Calculated properties

Calculations on Cu2SiS3 in Cmc21 (-3% biaxial strain in the (001) plane) with SevenNet-l3i5 (machine-learned potential) yield a lowest optical phonon at the zone centre (negative if imaginary) of 71.61 cm⁻¹.
With r²SCANh, we obtain for OsRuP4 in P2/m (on the lattice of OsRuAs4) a calculated band gap of 1.2 eV.
With GGA-PBEsol, we obtain for B<sub>5</sub>P<sub>3</sub>AsSb in #160 (+3.6% shear deformation between [1-100] and [0001]) an energy relative to the unstrained cell of 5.997 meV/atom and a shear stress of 3.936 GPa.
With SCAN+rVV10, we obtain for Ge2SSe in R-3m a volume of 21 Å³/atom.
With GGA-PBEsol, we obtain for orthorhombic InS in Pnnm a lattice constant a of 4.384 Å, a lattice constant b of 10.68 Å, a lattice constant c of 3.949 Å, a density of 5.278 g/cm³, a mean distance to the nearest neighbour of 2.516 Å and a mean distance from In to its 4 nearest neighbours of 2.609 Å. Experiment gives it a = 4.443, b = 10.642, c = 3.94 Å (diffraction, on the paper's own axes) and a density of 5.18 g/cm³.
With optB88-vdW, we obtain for zinc blende boron monophosphide in #216 (-2.4% axial strain along [001] at fixed cross-section) a lowest optical phonon at the zone centre (negative if imaginary) of 823.9 cm⁻¹.
With r²SCAN+SOC, we obtain for HfTaNbC2 in C2 a volume of 14 Å³/atom.
With optPBE-vdW, we obtain for Sc<sub>4</sub>CuC<sub>2</sub>S in #187 a calculated band gap of 0.0 eV.